crystal; space group; case; theory; remark; result; experiment
Hg2Sb2Te5; P-3m1; neutral Te vacancy (next to 3 Sb), 36-atom cell; PBE+D3(BJ); -; "mean outward relaxation of the nearest neighbours around the defect -0.101 Å; maximum host-atom displacement 0.305 Å"; -
rhombohedral Bi2Ni2TiMg; R3m; (11-20) slab, film thickness 4.3 Å; MACE-MPA-0 (machine-learned potential); -; surface energy 0.77 J m⁻²; -
TaNb3O8; Cmmm; -; MACE-MPA-0 (machine-learned potential); -; min. optical phonon freq. at Γ (imag. as negative) 42.04 cm^-1; -
orthorhombic ordered Hg0.2Zn0.8Se0.8Te0.2; Imm2; -; SevenNet-l3i5 (machine-learned potential); -; formation energy per atom -0.55 eV/atom; -
TaWS4; P-6m2; neutral S vacancy (next to 3 Ta), 24-atom cell; r2SCAN; -; electronic density of states near the Fermi level (within about 0.4 eV) 0.215 states/eV per atom; -
NaY2ScS4; C2/m; (010) surface, 7.7 Å film; r2SCAN; doubtful: it includes the strain energy of another functional's geometry; surface energy 1.06 J m⁻²; -
orthorhombic ordered Si0.5Ge0.25Sn0.25; Pmma; (100) slab, hydrogen-terminated film, 4.0 Å thick; PBE; -; VBM depth below vacuum 4.70 eV; -
fluorite-type iron disilicide; -; -; MACE-MPA-0 (machine-learned potential); -; V/N 13.1 Å³ per atom; FeSi2 (P4/mmm): volume = 12.47 Å³/atom (diffraction)
B1 indium nitride; -; neutral V_In, 32-atom supercell; PBEsol; doubtful: the moment doesn't fit the electron count, so bands are partly filled on this k-mesh; calculated ε(lowest unoccupied) − ε(highest occupied) 0.000 eV; -
orthorhombic ordered In0.5Ga0.5S0.5Te0.5; Pmn21; (100) slab, film thickness 8.2 Å; PBEsol; -; "mean nearest-neighbour distance 2.579 Å; slab thickness between the outermost nuclei 7.542 Å; smallest interatomic separation 2.491 Å"; -
alpha-copper indium diselenide; -; (110) slab, film thickness 6.1 Å; PBE; -; VBM depth below vacuum 4.91 eV; CuInSe2 (I-42d): ionisation energy = 5.65 eV (single crystal, (011) face, photoelectron spectroscopy)
wolframite-type manganese molybdate; -; Fe_Mn, substitution level 1/4; vdW-DF-C09; "not the ground state; doubtful: the moment doesn't fit the electron count, so bands are partly filled on this k-mesh"; "M_tot per cell 18.77 μB; highest spin magnetic moment among all atomic sites 4.118 μB"; -
orthorhombic ordered Si1.5Ge0.5C; Pmm2; neutral Si_Ge, 24-atom supercell; revPBE; -; electronic density of states near the Fermi level (within about 0.4 eV) 0.127 states/eV per atom; -
Mo4S6SeTe; P3m1; P substituting for S (site 5 of 6), 1 in 18; LDA; doubtful; "M_tot per cell 0.013 μB; highest spin magnetic moment among all atomic sites 0.004 μB"; -
trigonal MoSeTe; P-3m1; sheet, 1L; PBE+D2; doubtful; VBM depth below vacuum 5.49 eV; -
LiSbSe2; -; Bi substituting for Se (6-fold site) in a sheet, 1 in 16; PBEsol; -; "length of lattice vector a 3.965 Å; thickness excluding van der Waals radii 8.932 Å; average distance from the dopant site to its 6 nearest neighbors 2.994 Å; relative variation of the area per atom 0.104 %"; -